DFT results

At the WC level, MnNi6Ga [P4/mmm] (-2.4% uniaxial strain along [001]) shows a density of electronic states g(E) within roughly 0.2 eV on either side of the Fermi level of 0.907 states/eV per atom, a spin polarization near EF of -18.58 % and a maximum spin magnetic moment on a single atom of 2.957 Bohr magnetons.
At the DFT (LDA) level, GaB₄As₃PSb [P1, triclinic] shows a reciprocal of the direction-averaged inverse hole effective mass of 0.232 m0.
According to DFT (r2SCAN), Mn₅Co [P-62m, hexagonal] (+3% [0001]/[11-20] shear strain) has a R(589 nm) of 71.71 %, a refractive index at a wavelength of 589 nm of 4.952, an extinction coefficient at 589 nm of 5.881, a refractive index at a wavelength of 193 nm of 0.690 and an extinction coefficient at 193 nm of 2.125.
At the rVV10+SOC level, CuGa₂S₄ [P-3m1, trigonal] shows a density of electronic states g(E) within roughly 0.2 eV on either side of the Fermi level of 0.393 states/eV per atom.
According to rVV10, C₅H₁₃N₃O₃ [P-1, triclinic] ((001) plane strained biaxially by +2%) has a cell volume per atom of 9 Å³ per atom. When unstrained C5H13N3O3 (P-1) is measured, the volume is 9.02 Å³/atom (120 K, diffraction).
At the DFT (LDA) level, Ag₃TaSSe₃ [R3m, rhombohedral] ((11-20) plane strained biaxially by -2%) shows a calculated band-gap energy of 1.3 eV.
According to mBEEF, Fe14CoCd [Cmmm] (+2.4% biaxial strain in the (001) plane) has a density of electronic states g(E) within roughly 0.4 eV on either side of the Fermi level of 0.722 states/eV per atom, a spin polarization near EF of -60.00 % and a maximum spin magnetic moment on a single atom of 2.793 Bohr magnetons.
According to PET-OMat-S (machine-learned potential), CsMnFeO₆ [P-31m, trigonal] (remark: not the ground state) has a lowest Γ-point phonon frequency excluding acoustic modes (imaginary reported as negative) of 32.78 cm⁻¹.
According to hybrid DFT (HSE06), K3AlF6 [Fm-3m] (started as Immm) has a calculated band-gap energy of 8.6 eV.
At the optB88-vdW level, KCaNb₂O₆ [Cmmm, orthorhombic] (+1.5% [010]/[001] shear strain) shows a density of electronic states g(E) within roughly 0.2 eV on either side of the Fermi level of 0.181 states/eV per atom.
According to hybrid DFT (HSE06), La₄PdO₇ [C2/m, monoclinic] ([001] axis strained uniaxially by -1%) has a calculated min. direct gap of 2.577 eV, an E_strain of 0.643 meV atom⁻¹ and a σ (uniaxial, tension positive) of -1.192 GPa.
According to MACE-MPA-0 (machine-learned potential), ScZrTaO₆ [P4₂nm, tetragonal] has an elastic stiffness constant C44 of 86.31 GPa, a Poisson's ratio νH in the Hill approximation of 0.298, a longitudinal sound speed in the polycrystalline material of 7.173 km s⁻¹, a transverse wave speed cT in a polycrystalline solid of 3.846 km s⁻¹ and a Debye temperature from elastic constants of 549.9 K.
According to DFT (PBEsol), ordered Mg₀.₂₅Cd₀.₇₅Te [I-42m, tetragonal] ((110) plane strained biaxially by -0.75%) has a cell volume per atom of 34 Å³ per atom.
According to hybrid DFT (HSE06), HfZr2Se3Te3 [P3m1] (remark: doubtful: it includes the strain energy of another functional's geometry) has a formation energy per atom of -1.3 eV atom⁻¹.
At the r2SCAN+rVV10 level, HfFeSi [P4/nmm, tetragonal] shows a formation energy per atom of -0.6 eV atom⁻¹.
According to hybrid DFT (HSE06), Fe₅Sn [P4/mmm, tetragonal] has a calculated band-gap energy of 0.0 eV.
At the DFT (r2SCAN) level, Co6LiZnGa4 [I4/mmm] shows a density of electronic states g(E) within roughly 0.4 eV on either side of the Fermi level of 0.645 states/eV per atom.
According to SevenNet-l3i5 (machine-learned potential), Pd₂B [Pnnm, orthorhombic] ((001) plane strained biaxially by +1.5%) has a cell volume per atom of 13 Å³ per atom. In experiments on unstrained Pd2B (Pnnm), the volume is 12.47 Å³/atom (diffraction).
At the DFT (r2SCAN) level, KAgCl3 [R-3c] (-1.6% biaxial strain in the (0001) plane) shows a density of electronic states g(E) within roughly 0.2 eV on either side of the Fermi level of 0.258 states/eV per atom, an E_strain of 2.331 meV atom⁻¹ and an average in-plane normal stress (+ tensile, − compressive) of -0.854 GPa.
According to hybrid DFT (HSE06), ZrTi₅AlAs₂ [Amm2, orthorhombic] (at the lattice parameters of Hf₅ZrAlAs₂) has a calculated band-gap energy of 0.0 eV.
At the DFT (PBEsol) level, Pd₂Cu₁₃ [P-1, triclinic] ((001) plane strained biaxially by +3%) shows a density of electronic states g(E) within roughly 0.4 eV on either side of the Fermi level of 0.316 states/eV per atom, an E_strain of 11.44 meV atom⁻¹ and an average in-plane normal stress (+ tensile, − compressive) of 4.333 GPa.
At the HSEsol level, Pb4Hg2S5Se [P3m1] shows a calculated min. direct gap of 1.022 eV.
At the DFT (PBEsol) level, CdMn₃Se₂Te₂ [R3m, rhombohedral] (P = 1.5 GPa) (remark: not the ground state) shows a cell volume per atom of 27 Å³ per atom.
According to DFT (r2SCAN), Co₆Sn₅Al [Cmmm, orthorhombic] (ISPIN = 1) has a lattice parameter a of 4.229 Å, a cell length b of 12.99 Å, a c lattice constant of 6.265 Å, a density of 9.400 g cm⁻³ and an average nearest-neighbor distance of 2.584 Å.